Computed values

Al3GaInSb5 (space group #8), +1.6% biaxial strain in the (001) plane | r2SCAN meta-GGA | computed smallest direct gap: 0.920 eV
3R β-CuCNS, -1.6% uniaxial strain along [11-20] | DFT (PBEsol) | volume: 16.5 Å³ per atom [lab value: unstrained CuCNS (Pbca): volume = 16.53 Å³/atom (diffraction)]
CuPdRh6 (space group #12) | r2SCAN meta-GGA | density of states within about 0.2 eV of the Fermi level: 1.328 states/eV per atom
AuCaSb (space group #186), +1.6% biaxial strain in the (10-10) plane | r2SCAN meta-GGA | volume: 25.8 Å³ per atom [lab value: unstrained AuCaSb (P63/mmc): volume = 23.85 Å³/atom (diffraction)]
CdAu2SiSe2Te2 (space group #42) | MACE-MPA-0 (machine-learned potential) | volume: 29.0 Å³ per atom
Ag2Ba (space group #65) | HISS | density of states within about 0.4 eV of the Fermi level: 0.382 states/eV per atom | shear modulus (Hill average): 14.02 GPa | Young's modulus (Hill average): 36.50 GPa | highest zone-centre vibration of the computed cell: 122.2 cm⁻¹ | Poisson's ratio (Hill average): 0.302 | longitudinal speed of sound in a polycrystal: 2.800 km/s
Au3Ag2Pd4 (space group #71) | DFT (PBEsol) | volume: 15.7 Å³ per atom
osmium(VI) oxide (space group #191) | WC | density of states within about 0.2 eV of the Fermi level: 0.470 states/eV per atom | mean Fermi velocity: 6.313 10⁵ m/s
HfGa2BaO6 (space group #148) | DFT (PBEsol) | energy of formation: -2.63 eV per atom
Sn4Cu2Ag (space group #166) | HISS | volume: 21.4 Å³ per atom
Zr2HfSe6 (space group #163), +2% biaxial strain in the (0001) plane | HLE17 | hole mass (harmonic mean over directions): 0.661 m_e
Pb3Ni2IrLa3 (space group #189), -2.25% biaxial strain in the (0001) plane | DFT (PBEsol) | density of states within about 0.2 eV of the Fermi level: 0.520 states/eV per atom | energy relative to the unstrained cell: 9.488 meV/atom | mean in-plane stress, positive in tension: -2.989 GPa
YRuPO (space group P4/nmm), -1% biaxial strain in the (001) plane | r2SCAN meta-GGA | volume: 15.5 Å³ per atom
Rb2TiBrCl5 (space group I4mm) | HSE06 hybrid DFT | volume: 29.9 Å³ per atom
AgLiSiSSe2 (space group #4) | SOGGA11-X | onset of strong absorption (10 per μm): 5.112 eV | reflectance at 589 nm: 13.77 % | refractive index at 589 nm: 2.180 | extinction coefficient at 589 nm: 0.000 | refractive index at 193 nm: 2.967 | extinction coefficient at 193 nm: 0.902
Hg3Ru2Y (space group #191) | rev-vdW-DF2 | density of states within about 0.2 eV of the Fermi level: 0.988 states/eV per atom | spin polarisation near the Fermi level: -7.35 % | largest spin moment on one atom: 0.757 μB